{"compound": "SrNi2In3", "space_group": "P6/mmm", "method": "HISS", "calculated bandgap [eV]": 0.0}
{"compound": "CrAl2ScN", "space_group": "P4/mmm", "system": "on the lattice of CrFe2ScN", "method": "DFT-HSE06", "calculated bandgap [eV]": 0.0}
{"compound": "Sr2Mg2PdPtSi4", "space_group": "C222", "method": "DFT-PBEsol", "mean atomic volume [Å3/atom]": 19}
{"compound": "BaSrAl4O8", "space_group": "P-31m", "method": "DFT-r2SCAN", "ΔEf [eV per atom]": -3.3}
{"compound": "AgVF6", "space_group": "C2/m", "system": "+2% uniaxial strain along [010], other dimensions held", "method": "DFT-HSE06", "calculated bandgap [eV]": 2.1}
{"compound": "Ti2V3S4Se6", "space_group": "P3m1", "system": "on the lattice of Ti2Sn3S4Se6", "method": "TASK", "density of electronic states g(E) within roughly 0.4 eV on either side of the Fermi level [states/eV per atom]": 0.586, "DOS spin polarization near EF [%]": 76.44, "highest spin moment of any atom [Bohr magnetons]": 1.918}
{"compound": "MoW3", "space_group": "P2/m", "system": "on the lattice of TiW3", "method": "DFT-r2SCAN", "density of electronic states g(E) within roughly 0.2 eV on either side of the Fermi level [states/eV per atom]": 0.429, "Fermi-surface average of vF [10⁵ m/s]": 7.966, "isotropically averaged Drude plasma energy [eV]": 7.623, "mean ρ0 × λ over crystal directions [10⁻¹⁶ Ω m²]": 8.056}
{"compound": "SrTiO3", "space_group": "R-3", "system": "+3% biaxial strain in the (10-10) plane", "method": "optB88-vdW+U", "calculated bandgap [eV]": 3.9, "expt.": "unstrained SrTiO3 (perovskite, Pm-3m): band gap 3.25 eV (indirect)"}
{"compound": "Ir4Pd2In5Ga", "space_group": "I4/mmm", "method": "AM05", "density of electronic states g(E) within roughly 0.4 eV on either side of the Fermi level [states/eV per atom]": 0.282}
{"compound": "Zr2WAu", "space_group": "Fm-3m", "method": "HSE12s", "density of electronic states g(E) within roughly 0.2 eV on either side of the Fermi level [states/eV per atom]": 0.786, "Fermi-surface average of vF [10⁵ m/s]": 3.745, "Hill-averaged shear modulus GH [GPa]": 58.52, "Young's modulus (Voigt–Reuss–Hill average) [GPa]": 156.9, "c11 [GPa]": 227.8, "c12 [GPa]": 132.0}
{"compound": "CoTiO3", "space_group": "R-3", "method": "DFT-PBEsol", "remark": "without LO-TO splitting", "highest-frequency Γ mode without LO–TO splitting [1/cm]": 652, "expt.": "highest zone-centre phonon 693 cm⁻¹ (ilmenite, single crystal, 300 K, polarized Raman scattering)"}
{"compound": "Hf2SnS2Se4", "space_group": "P3m1", "system": "-1.5% biaxial strain in the (0001) plane", "method": "HSE06+D3(BJ)", "calculated bandgap [eV]": 0.7}
{"compound": "K3RbBeAs2", "space_group": "R3m", "method": "DFT-PBEsol", "bulk modulus B [GPa]": 17}
{"compound": "WC-type ZrS", "space_group": "P-6m2", "system": "-2% biaxial strain in the (10-10) plane", "method": "HISS", "lowest q = 0 optical phonon frequency ν_opt (minus sign if imaginary) [1/cm]": 351.7}
{"compound": "YScO3", "space_group": "Imma", "method": "DD-RSH-CAM", "calculated bandgap [eV]": 6.4, "expt.": "YScO3 (amorphous): band gap 6.0 eV (film)"}
{"compound": "Li2Cd2PAs", "space_group": "R3m", "method": "DFT (LDA)", "mean atomic volume [Å3/atom]": 19}
{"compound": "Ti2SiC", "space_group": "P4/mmm", "system": "-0.5% uniaxial strain along [100]", "method": "DFT-PBEsol", "calculated bandgap [eV]": 0.0}
{"compound": "HfNbCu", "space_group": "P4/nmm", "method": "DFT-r2SCAN", "remark": "doubtful", "isotropically averaged Drude plasma energy [eV]": 5.314, "intraband plasma energy for polarisation parallel to the basal plane [eV]": 5.995}
{"compound": "FeP4", "space_group": "C2221", "method": "DFT-PBEsol", "remark": "without LO-TO splitting", "highest-frequency Γ mode without LO–TO splitting [1/cm]": 522}
{"compound": "Sc2Ni2Ge", "space_group": "Immm", "system": "+3% biaxial strain in the (010) plane", "method": "DFT-r2SCAN", "lowest q = 0 optical phonon frequency ν_opt (minus sign if imaginary) [1/cm]": 117.8}
{"compound": "BiSbF6", "space_group": "Amm2", "method": "DFT-PBEsol", "mean atomic volume [Å3/atom]": 14}
{"compound": "Mg2CdO3", "space_group": "P-3m1", "system": "at 2 GPa", "method": "DFT-HSE06", "mean atomic volume [Å3/atom]": 10}
{"compound": "magnesiocoulsonite (MgV2O4)", "system": "-1.6% uniaxial strain along [001]", "method": "DFT-HSE06", "remark": "not the ground state", "magnetic moment [μB/atom]": 0.6}
{"compound": "LaYRu2Co2B4", "space_group": "C222", "system": "+1.5% uniaxial strain along [100], other dimensions held", "method": "DFT (LDA)", "density of electronic states g(E) within roughly 0.2 eV on either side of the Fermi level [states/eV per atom]": 0.261}